Simulation summary

crystal & symmetry & system & theory & remark & result & measured \\
\hline
Ti4AuN3 & P63/mmc, hexagonal & B_N (site 2 of 2), 5.56% B substitution & HSE12s & - & average DOS within approximately ±0.4 eV of the Fermi level 0.314 states/eV per atom & - \\
Ni5Si & Pmmn & neutral Ni vacancy (site 2 of 3), 24-atom cell, Ni-rich & DFT-HSE06 & doubtful: it includes the strain energy of another functional's geometry & defect formation energy 1.3 eV & - \\
TaNbW2 (1 1 0) surface & Fm-3m, cubic & thickness t = 9.1 Å & r2SCAN+SOC & - & calculated VBM–CBM gap 0.0 eV & - \\
Sc4Ga2O & I4/mmm, tetragonal & - & r2SCAN+D3(BJ)-ATM & - & average DOS within approximately ±0.2 eV of the Fermi level 0.417 states/eV per atom & - \\
BaAg3Sb2 & C2/m, monoclinic & - & DFT-PBEsol & - & ΔEf -0.4 eV per atom & - \\
LaIrPtGa2 & Cmme, orthorhombic & Zn_Ga (5-fold site), site fraction 1/12 & DFT-HSE06 & - & average DOS within approximately ±0.4 eV of the Fermi level 0.371 states/eV per atom & - \\
Pt4Au5 & I4/mmm & - & DFT-r2SCAN & - & length of lattice vector a 8.626 angstrom; unit cell dimension c 3.985 angstrom; mass density 19.77 g/cm^3; average nearest-neighbor distance 2.803 angstrom; min. internuclear distance 2.762 angstrom & - \\
Au & R-3m & neutral O interstitial, 27-atom cell, from the pure elements & DFT-r2SCAN & doubtful: it includes the strain energy of another functional's geometry & defect formation energy 1.6 eV & - \\
SrAs & Immm, orthorhombic & As_i⁰, 32-atom supercell, Sr-rich conditions & DFT-r2SCAN & - & defect formation energy 2.6 eV & - \\
Cd4SSeTe2 & Amm2, orthorhombic & I_Se, site fraction 1/4 & DFT-HSE06 & - & calculated largest energy gap near the Fermi level 1.266 eV; calculated E_gap (HOMO-LUMO) 0.000 eV & - \\
Sr2PtZn (1 0 0) surface & P21/m, monoclinic & thickness t = 17.3 Å & HISS & - & average DOS within approximately ±0.2 eV of the Fermi level 0.424 states/eV per atom & - \\
CrPd3Au2 & P2/m, monoclinic & Fe_Cr, site fraction 1/4 & DFT-PBEsol & - & average DOS within approximately ±0.4 eV of the Fermi level 0.897 states/eV per atom; near-EF spin polarization -26.08 %; total spin magnetic moment of the cell 0.658 Bohr magnetons; maximum site-projected spin moment 3.385 Bohr magnetons & - \\
MnCo2Ga3 & P4/mmm & neutral Co vacancy, 24-atom cell, from the pure elements & DFT-PBEsol & - & defect formation energy 0.5 eV & - \\
GaAl3P3Bi & R3m, rhombohedral & - & DFT-PBEsol & - & bulk modulus B0 71 GPa & - \\
MnCu3Al4 (1 1 0) surface & P4/mmm, tetragonal & thickness t = 6.2 Å & DFT-r2SCAN & - & WF 4.5 eV & - \\
Sr2Pd2Zn3 & C2/m, monoclinic & - & MACE-MPA-0 (machine-learned potential) & - & bulk modulus B0 46 GPa & - \\
6H-carborundum & P63mc, hexagonal & Mn_Si (site 3 of 3), site fraction 1/24 & DFT-PBEsol & - & total spin magnetic moment of the cell 3 Bohr magnetons; maximum site-projected spin moment 2.443 Bohr magnetons & - \\
BiTaO4 & P-1 & - & B1WC & - & calculated largest energy gap near the Fermi level 4.157 eV; calculated E_gap (HOMO-LUMO) 4.157 eV & band gap = 3.06 eV (powder, UV-vis diffuse reflectance) \\
WTiO4 & I41md, tetragonal & - & PET-OMAD-S (machine-learned potential) & - & bulk modulus B0 238 GPa & - \\
NiPS (1 0 0) surface & Pca21, orthorhombic & thickness t = 10.9 Å & DFT (LDA) & doubtful: it includes the strain energy of another functional's geometry & surface energy per unit area 0.8 J m-2 & - \\
TaNbMoP3 (0 1 0) surface & Cm, monoclinic & thickness t = 4.9 Å & DFT-HSE06 & doubtful: it includes the strain energy of another functional's geometry & surface energy per unit area 2.4 J m-2 & - \\
Ga2In8As3PSb6 & Pm, monoclinic & - & DFT-HSE06 & doubtful: it includes the strain energy of another functional's geometry & mixing energy relative to GaIn4As2Sb3 and GaIn4P2Sb3 in the R3m structure 0.442 meV atom⁻¹ & - \\
NbW3SSe7 & Pm, monoclinic & Se_W⁰ (site 2 of 3), 24-atom simulation cell, with respect to the elemental phases & DFT-r2SCAN & doubtful: it includes the strain energy of another functional's geometry & defect formation energy 5.0 eV & - \\
Pb2SnSSe2 (11-20) surface & P-3m1, trigonal & thickness t = 4.2 Å & DFT (LDA) & - & electron affinity (EA) 3.6 eV & - \\